Computed values

HgZn2S3 (space group R3m) | DFT-PBEsol (remark: doubtful) | ε_∞ (isotropic average): 7.552 | polarization-averaged long-wavelength refractive index: 2.748
1T-SnSe2 (space group P-3m1), +3% uniaxial strain along [11-20] | r2SCAN+D3(BJ) (remark: doubtful) | κ_L,c(300 K): 1.402 W m⁻¹ K⁻¹; vs measured: unstrained SnSe2 (P-3m1): thermal conductivity = 0.9 W/(m K) (single crystal, along c, 300 K, laser flash)
Al3NPAs (space group Imm2), -0.5% axial strain in the [010] direction | DFT-PBEsol (remark: without LO-TO splitting) | highest optical phonon frequency at Γ: 510 cm-1
Hf2Ti3Mn (space group R-3m) | DFT (r2SCAN) | mass density: 8.861 g/cm3 | mean nearest-neighbour distance: 2.611 angstrom | unit-cell parameter a: 5.618 angstrom | lattice constant c: 11.43 angstrom | average of the 6 shortest interatomic distances from the Ti site: 2.706 angstrom
cinnabar mercury telluride | DFT-PBEsol | unit-cell parameter a: 4.512 angstrom | lattice constant c: 10.16 angstrom | mass density: 9.131 g/cm3 | mean nearest-neighbour distance: 2.736 angstrom; vs measured: HgTe (coloradoite, F-43m): density = 8.07 g/cm³ (natural mineral, specific gravity)
Ni3PdAg (space group C2/c) | EAM (force field) | v_t (polycrystal): 1.966 km/s | θ_D from elastic constants: 278.0 K
RbKInF5 (space group Pmmm) | DFT (r2SCAN) | average electron effective mass: 0.63 m0
Zr2MoPt (space group Fm-3m) | DFT-PBEsol | elastic tensor component C44: 72.67 GPa | VRH Poisson's ratio: 0.317 | longitudinal wave velocity of the polycrystalline aggregate: 5.071 km/s | v_t (polycrystal): 2.624 km/s | θ_D from elastic constants: 334.9 K